Simulation summary

At the optB86b-vdW level, SrAuSn2Si in I4mm shows a near-Fermi-level density of states (DOS, window half-width ≈ 0.2 eV) of 0.259 states/eV per atom.
According to MACE-MPA-0+D3(BJ) (machine-learned potential), Ca2LaNbO6 in R-3 has a lowest optical phonon frequency at Γ (imaginary shown as negative) of 90.67 cm-1.
According to PET-OMAD-S (machine-learned potential), PbZnS2 in Pmn21 (remark: without LO-TO splitting) has a highest optical phonon frequency at Γ of 335 cm-1.
According to r2SCAN meta-GGA, Cd5HgSe4Te2 in P3m1 (+3% axial strain in the [11-20] direction) has a volume of 31.3 Å3/atom.
According to r2SCAN meta-GGA, HfTiMn4 in F-43m (remark: doubtful) has an enthalpy of formation of -0.07 eV/atom.
At the DFT (PBEsol) level, Pb2SSe in C2/m ((001)-plane biaxial strain: -1%) shows an E(ε) − E(0) of 1.806 meV atom⁻¹ and an average of the two in-plane principal stresses (tension taken as positive) of -1.082 GPa.
At the HSE06 hybrid DFT level, Ni3In2Se2 shandite shows a volume of 17.2 Å3/atom.
According to HSE06 hybrid DFT, KMgCuS2 in P2/c (at 3 GPa) has a theoretical minimum vertical band gap of 3.298 eV.
At the PET-OMAD-S (machine-learned potential) level, alpha-quartz SiO2 (remark: without LO-TO splitting) shows a highest optical phonon frequency at Γ of 1124 cm-1. In experiments on it, the highest zone-centre phonon is 1157 cm⁻¹ (1.5 K, infrared reflectivity fit).
According to DFT (PBEsol), MgCdGe2P4 in I-4 has a total (electronic + ionic) dielectric constant of 13.3.
According to N12-SX, BaMnSO in P21/m has a largest on-site spin moment of 4.166 μB.
At the HSE06 hybrid DFT level, Ti4ZnInN2 in P-6m2 (-3% uniaxial strain along [1-100]) shows a theoretical band gap of 0.00 eV.